DFT results

| compound | symmetry | case | functional | remark | result | measured |
|---|---|---|---|---|---|---|
| PbSnMoO6 | P312, trigonal | - | SevenNet-0 (machine-learned potential) | - | shear modulus (Hill average) 28.18 GPa; Young's modulus (Hill average) 75.37 GPa; elastic constant C11 161.4 GPa; elastic constant C12 94.94 GPa; elastic constant C13 51.29 GPa; elastic constant C33 70.67 GPa | - |
| Bi2RuFeO6 | R3, rhombohedral | under biaxial strain of +1.6% in the (0001) plane | MACE-MPA-0 (machine-learned potential) | - | volume 13.3 Å³ per atom | - |
| MgZnO2 | P-4m2, tetragonal | - | AM05 | - | volume 12.0 Å³ per atom | - |
| SrO2 | I4/mmm, tetragonal | pressurized to 4 GPa | DFT-r2SCAN | - | lattice constant a 3.504 Å; lattice constant c 6.571 Å; density 4.925 g/cm³; mean distance to the nearest neighbour 1.842 Å; shortest distance from Sr to another atom 2.539 Å | SrO2 (C11, CaC2 type, I4/mmm) at ambient pressure: a = 3.54, c = 6.55 Å; SrO2 (tetragonal, I4/mmm) at ambient pressure: density 4.78 g/cm³ (298 K) |
| PbSi2N4 | P2_1/m, monoclinic | - | DFT-PBEsol | - | theoretical smallest direct gap 0.983 eV | - |
| Al3B5N8 | P3m1, trigonal | pressurized to 2 GPa | PBE+D3(BJ) | - | volume 9.3 Å³ per atom | - |
| MnPtS2 | C2/m, monoclinic | - | PET-OMat-S (machine-learned potential) | - | volume 18.1 Å³ per atom | - |
| W2MoO9 | Cmmm | +1.12% shear strain between [010] and [100] | DFT-PBE | doubtful: the gap is so narrow that the bands may be crossed or inverted | theoretical band gap 0.13 eV | - |
| AlGaAs2 | P-4m2, tetragonal | +1.6% equibiaxial strain in (001), other strain components zero | HSE06@PBE | - | theoretical smallest direct gap 1.563 eV | - |
| Sn3N4 | I-43d, cubic | - | DFT-PBE | - | energy relative to the Fd-3m structure 123.5 meV/atom | - |
| antifluorite K2PtBr6 | - | under biaxial strain of -1.5% in the (001) plane | DFT-PBEsol | - | volume 28.3 Å³ per atom | unstrained K2PtBr6 (Fm-3m): volume 30.80 Å³/atom (diffraction) |
| SnGe | P3m1, trigonal | under biaxial strain of +1.2% in the (0001) plane | PET-OMat-S (machine-learned potential) | - | energy relative to the unstrained cell 2.681 meV/atom; mean in-plane stress, positive in tension 1.141 GPa | - |
| Mo4CP2 | P-62m | - | SCAN | - | density of states within about 0.4 eV of the Fermi level 0.574 states/eV per atom | - |
| BaAl2SnO6 | P4/mmm, tetragonal | - | MACE-MPA-0 (machine-learned potential) | - | bulk modulus 164 GPa | - |
| TaNbSe5 | I4mm | - | DFT-PBE | - | formation energy -0.30 eV per atom | - |
| TiN | - | -3.6% [111] uniaxial strain, lateral dimensions fixed | DFT-PBE | - | lowest optical phonon at the zone centre (negative if imaginary) 542.6 cm⁻¹ | - |